Calculated properties

r²SCAN+rVV10 predicts that Pb₂Ni₂Te₅ [P3̄m1, no. 164] has a DOS near EF (about ±0.2 eV) of 0.546 states/eV per atom.
SevenNet-l3i5 (machine-learned potential) predicts that Li₂TaNbO₆ [P4/m, no. 83] has a mean atomic volume of 11.7 Å3/atom.
r2SCAN predicts that Sn₃N₄ (tin(IV) nitride) [P31c, no. 159] has a cell parameter a of 9.116 angstrom, a length of lattice vector c of 6.590 angstrom, a ρ of 5.772 g cm⁻³, an average nearest-neighbor distance ⟨dNN⟩ of 2.031 angstrom and a minimum Sn–neighbor distance d_min of 2.025 angstrom. Experiment gives Sn3N4 (γ, spinel, Fd-3m) a density of 7.42 g/cm³.
PBE predicts that Lu4AlNbO10 [Cc] (-3.6% biaxial strain in the (100) plane, other dimensions held) has a calculated bandgap energy of 3.37 eV.
MACE-MPA-0 (machine-learned potential) predicts that MgSnCSe [R3m, no. 160] (ε_[112̄0] = -0.8%, uniaxial) (remark: without LO-TO splitting) has a highest phonon wavenumber at q = 0 (without LO–TO splitting) of 584 cm^-1.
rev-vdW-DF2 gives BiFeO3 [P4mm] (at 1 GPa) a largest atomic spin magnetic moment of 3.643 μ_B. In experiments on BiFeO3 (R3c), the ordered moment is 3.9 μB (for Fe, give or take 0.2, including the spin that spreads onto neighbouring oxygen, at 5 K, by inelastic neutron scattering, on a single crystal).
PET-MAD-S 1.6 (machine-learned potential) gives Ga₃PSb₂ [Imm2, no. 44] a mean atomic volume of 25.7 Å3/atom.
PBEsol gives Ca₃PF₃ [Pm3̄m, no. 221] an effective mass of electrons of 0.63 m_e.